PBEsol run on CsRb3Br2I2 (space group I4mm) finished: formation enthalpy = -1.73 eV per atom
EAM (force field) run on Au2Cu5 (space group C2/m), (100) facet, 4.4 Å film finished: specific surface energy = 1.71 J m-2
PBE run on Mg2ZnSi3N6 (space group Cm), (010) facet, 9.2 Å film finished: mean distance to the closest neighbouring atom = 1.775 Å, separation of the film's two opposite outermost atomic planes = 8.479 Å, separation of the closest pair of atoms = 1.637 Å
LDA run on Ti, film with its surfaces parallel to the (10-10) planes, about 14 Å thick, with Mo for the outermost Ti finished: density of states within about 0.2 eV of the Fermi energy = 1.338 states/eV per atom
HSE06@PBE run on Ga2TeSe (space group R3m), two-dimensional crystal, 3 layers finished: theoretical bandgap energy = 1.13 eV [experiment: GaTe0.5Se0.5 (alloy, monoclinic, C2/m): band gap = 1.8 eV (nanostructure, photoluminescence)]
PBE+rVV10L+U run on TiO (space group P-62m), (10-10) surface, 15.6 Å film finished: electron work function = 3.90 eV [experiment: TiO (phase not stated): work function = 4.7 eV (photoemission spectroscopy)]
PBEsol run on AuCuSn2 (space group P-3m1), (10-10) facet, 14.7 Å film finished: mean distance to the closest neighbouring atom = 2.638 Å, separation of the film's two opposite outermost atomic planes = 13.03 Å, separation of the closest pair of atoms = 2.592 Å
PBE run on Ga3Al2NP4 (space group R3m), (11-20) facet, 7.5 Å film finished: theoretical Eg^dir = 1.520 eV
PBE run on zincblende ZnS (space group F-43m), (110) facet, 5.8 Å film finished: specific surface energy = 0.45 J m-2
PBEsol run on PdPt5Ge3 (space group Amm2), (010) surface, 11.6 Å film finished: specific surface energy = 1.58 J m-2
PBE run on Na3LiC4 (space group Pmm2) finished: mean electronic dielectric constant ε∞ = 2.716
LDA run on ZnTiO2Cl2, sheet (remark: doubtful) finished: electron affinity χ = 5.64 eV
PET-OMAD-S (machine-learned potential) run on Ti5Ge3 (space group P63/mcm), neutral Ge-on-Ti antisite (8-fold site), 32-atom cell, Ti-rich finished: E_f = 3.93 eV
MACE-MPA-0 (machine-learned potential) run on InAlN2 (space group P3m1), neutral N vacancy (next to 1 Al and 3 In), 36-atom cell, from the pure elements finished: E_f = 1.14 eV
r2SCAN run on TaW3Ag (space group Cm), (010) facet, 4.6 Å film finished: density of states within about 0.2 eV of the Fermi energy = 0.971 states/eV per atom
PBE run on In3GaO6 (space group R3), neutral V_In center (site 2 of 3), 40-atom cell finished: average outward relaxation of the first-neighbor shell around the defect = 0.175 Å, greatest distance moved by any host atom = 0.285 Å